First-principles data

| Compound | Symmetry | Case | Functional | Remark | Result | experiment |
|---|---|---|---|---|---|---|
| NiFe | Pm-3m, #221 | - | r2SCAN | - | cell volume per atom 11.4 A^3/atom | NiFe (P4/mmm): volume 11.49 Å³/atom (diffraction) |
| C6H14N2Te10 | P-1 | - | DD-RSH-CAM+SOC | - | calculated direct gap E_g,dir 1.833 eV | - |
| δ-vanadyl phosphate | - | - | evGW0@r²SCAN | - | calculated bandgap energy 4.45 eV | - |
| KUCuTe3 | Cmcm, #63 | - | MACE-MPA-0 (machine-learned potential) | - | cell volume per atom 32.8 A^3/atom | - |
| RuIn2 | P4/mmm, #123 | - | r²SCAN+SOC | - | DOS within ~0.4 eV of E_F 0.449 states/eV per atom | - |
| C6H4ClNO | P21 | +2% biaxial strain in the (100) plane | rVV10 | doubtful | hole conductivity effective mass (directional harmonic mean) 2.461 mₑ | - |
| Li2NiBr5 | Cm, #8 | - | PBEsol | - | largest on-site spin moment 0.279 μB | - |
| Ni5SnP | P4/mmm, #123 | - | HSE06 | - | DOS within ~0.2 eV of E_F 0.375 states/eV per atom | - |
| Li2CdSiSe3Te | Cm | - | HSE03 | - | effective mass of electrons 0.20 mₑ | - |
| KLaZrSnO6 | P-421m | - | MACE-MPA-0+D3(BJ) (machine-learned potential) | - | formation enthalpy -2.87 eV atom⁻¹ | - |
| Ti2GaC | R3m, #160 | +2% uniaxial deformation along [1-100], cell otherwise fixed | PBEsol | - | DOS within ~0.2 eV of E_F 0.328 states/eV per atom; Fermi velocity averaged over the Fermi surface 4.371 10⁵ m/s; strain-induced change in total energy 5.198 meV/atom; uniaxial stress σ (positive in tension) 6.054 GPa | - |
| ordered Zn0.5Hg0.5Se0.25Te0.75 | P3m1, #156 | - | PBEsol | - | formation enthalpy -0.28 eV atom⁻¹ | - |